DFT results

Ca<sub>4</sub>MgTe<sub>5</sub> (R-3m), under 3 GPa pressure by GW (G0W0 from PBE) → computed smallest direct gap 3.412 eV
FrMnBi (P4/nmm), on the lattice of FrMnSb by HSE06 → computed smallest direct gap 1.009 eV, largest spin moment on one atom 4.334 μB
AgO<sub>6</sub>Ra<sub>2</sub>Re (Fm-3m) by PBEsol → computed smallest direct gap 0.943 eV
boron monosulfide (P-3m1) by HSE06+D3 → computed smallest direct gap 4.475 eV, shear modulus (Hill average) 38.59 GPa, Young's modulus (Hill average) 93.23 GPa, elastic constant C11 317.6 GPa, elastic constant C12 35.66 GPa, elastic constant C13 4.68 GPa
AgC4N3 (Ima2), at 2 GPa by MS1 → computed smallest direct gap 3.780 eV
HInNaSb (P6<sub>3</sub>mc), with the lattice vectors of NaInAsH by AM05 → computed smallest direct gap 1.562 eV
Al2GeS (I-42d) by PBEsol → computed smallest direct gap 1.420 eV
Li2BrI (#123) by r2SCAN0 → computed smallest direct gap 6.677 eV
Au<sub>3</sub>C<sub>6</sub>LiNa<sub>2</sub> (R32) by DSH → computed smallest direct gap 3.960 eV, median energy of the optical transitions 7.324 eV
Ge<sub>12</sub>SiSn (R3m), under 8 GPa pressure by HSE06 → computed smallest direct gap 0.502 eV
BaZrO3 (I4/mcm), +4.5% shear strain between [110] and [001] by r²SCAN → computed smallest direct gap 3.566 eV [lab value: unstrained BaZrO3 (cubic perovskite, Pm-3m): smallest direct gap = 4.89 eV (UV-visible transmittance)]
Cd<sub>3</sub>Mg<sub>2</sub>S<sub>2</sub>Te<sub>3</sub> (R3m) by evGW@r2SCAN → computed smallest direct gap 1.760 eV
PbSSeSr (R3m), with the lattice vectors of SrCaSSe by B1WC → computed smallest direct gap 2.246 eV
K2RuH6 (P-3m1) by HSE06 → computed smallest direct gap 1.659 eV, median energy of the optical transitions 6.778 eV
C<sub>4</sub>H<sub>3</sub>IN<sub>2</sub> (P2<sub>1</sub>/c), with the lattice vectors of C<sub>4</sub>H<sub>3</sub>BrN<sub>2</sub> by rVV10 → computed smallest direct gap 2.448 eV
B4N3P (Amm2) by AM05 → computed smallest direct gap 0.397 eV